Simulation summary

double perovskite Cs2AgAsBr6 was studied in DFT-r2SCAN, where its volume equals 33.0 Å³ per atom. YbIr3B2 (space group #191) was studied in DFT-PBE, where its volume equals 13.5 Å³ per atom. FrSrSb (space group #129) was studied in r2SCANh, where its volume equals 49.3 Å³ per atom. Ni3Mn4O8 (space group R-3m) was studied in r2SCAN+U, where its volume equals 10.4 Å³ per atom. BeCrF3 (space group #221) was studied in DFT-r2SCAN, where its volume equals 9.3 Å³ per atom. TaTc4P2 (space group #136) was studied in DFT-r2SCAN, where its volume equals 14.3 Å³ per atom. Within r2SCAN+rVV10, HgAu2SiSe4 (space group #23) is found to have a volume of 25.0 Å³ per atom. CaPbCdCl6 (space group #174) was studied in r2SCAN+rVV10, where its volume equals 22.3 Å³ per atom. RbNaZrF6 (space group #63) was studied in DFT-r2SCAN, where its volume equals 16.9 Å³ per atom. Within DFT-r2SCAN, ZrPtZn (space group #194) is found to have a volume of 16.7 Å³ per atom. Within r2SCAN+rVV10, BiI3 (space group #162) is found to have a volume of 43.0 Å³ per atom. As measured, BiI3 (R-3) has a volume of 42.23 Å³/atom (diffraction). MnSnTe2 (space group #141) was studied in DFT-r2SCAN, where its volume equals 28.7 Å³ per atom.